trigonal BeZnS₂ (P3m1, No. 156) by MACE-MPA-0 (machine-learned potential) (remark: without LO-TO splitting) => top optical phonon 517 cm⁻¹
AgAuSn6Bi2 (C2) by MACE-MPA-0 (machine-learned potential) (remark: without LO-TO splitting) => top optical phonon 118 cm⁻¹
Al5P2As3 (R3m), +0.5% biaxial strain in the (0001) plane by PBE+D3(BJ) => volume 22 Å³ per atom
hexagonal Li₆CS (P6̄m2, No. 187) by SevenNet-l3i5 (machine-learned potential) => energy of formation -0.3 eV per atom
cubic Pb₂HfTiO₆ (Fm3̄m, No. 225), +0.75% isotropic strain within the (001) plane by PBEsol => density 9.385 g/cm³, mean distance to the nearest neighbour 2.144 Å, shortest distance from Pb to its first shell of neighbours 2.840 Å, longest distance from Pb to its first shell of neighbours 2.858 Å, strain normal to the (001) plane -0.492 %
rhombohedral CdHgSe₂ (R3m, No. 160) by PBEsol => energy relative to the P3m1 structure -3.42 meV/atom
hexagonal PbZnSSe (P6̄m2, No. 187) by rev-vdW-DF2 => energy of formation -0.4 eV per atom
cubic perovskite BaTiO₃, +1.5% isotropic strain within the (001) plane by rigid-ion Morse (force field) => volume 13 Å³ per atom [lab value: unstrained BaTiO3 (Pm-3m): volume 13.14 Å³/atom (298 K, diffraction)]
C15 TaV₂ by PBEsol => volume 15 Å³ per atom [lab value: volume 15.29 Å³/atom (diffraction)]
FeSe, 2D sheet by PBE (remark: doubtful) => work function 4.4 eV
InLiO (P4/mmm) by PW91 (remark: doubtful) => density of states within about 0.4 eV of the Fermi level 0.181 states/eV per atom
tetragonal Ba₂HfO₄ (I4/mmm, No. 139) by GW (G0W0 from PBE) => calculated band gap 4.7 eV